Calculated properties

Fe$_{2}$Co$_{2}$Pt (R3m, no. 160) | GGA-PBEsol | volume 12.0 Å³/atom
Cs2Pb2Cl3Br3 (P4mm) | GGA-PBEsol | volume 38.3 Å³/atom
MgMn$_{6}$Ge$_{6}$ (P6/mmm, no. 191) | GGA-PBE | volume 14.3 Å³/atom
Li$_{2}$Sn$_{5}$ (P4/mbm, no. 127) | r²SCAN | volume 23.4 Å³/atom; vs measured: volume 23.56 Å³/atom (diffraction)
perovskite-type Mn$_{4}$C (Pm$\bar{3}$m, no. 221) | optB86b-vdW (remark: doubtful) | volume 10.6 Å³/atom
ZnTe (zinc telluride), under biaxial strain of +0.8% in the (001) plane | r²SCAN | volume 28.8 Å³/atom; vs measured: unstrained ZnTe (F-43m): volume 28.22 Å³/atom (diffraction)
VNbMo2 (P2/m) | DFT-LDA | volume 14.8 Å³/atom
La$_{2}$Co$_{2}$I (P$\bar{6}$m2, no. 187) | GGA-PBE | volume 25.7 Å³/atom
MgCd2ZnS4 (P3m1), P3m1 order with 20% unlike pairs | GGA-PBEsol | volume 22.7 Å³/atom
Hf2TiCrN4 (P2/m), +1.5% biaxial strain in the (100) plane | PET-OMat-S (machine-learned potential) | volume 10.7 Å³/atom
Ag$_{6}$ZnSi (Pmm2, no. 25), under biaxial strain of +2.25% in the (001) plane | GGA-PBE | volume 17.5 Å³/atom
Sn$_{4}$GeSe$_{10}$ (P$\bar{3}$m1, no. 164) | optB88-vdW | volume 26.7 Å³/atom
SiGe7 (P-43m), +2% biaxial strain in the (110) plane | GGA-PBEsol | volume 23.3 Å³/atom
NaMoS₃ (Pm-3m) | PET-MAD-S 1.6 (machine-learned potential) | volume 21.3 Å³/atom
BaAg$_{2}$Ga (R$\bar{3}$m, no. 166), under biaxial strain of +1.5% in the (0001) plane | GGA-PBEsol | volume 26.2 Å³/atom
Cd4Sb2O (I4/mmm) | GGA-PBEsol | volume 22.3 Å³/atom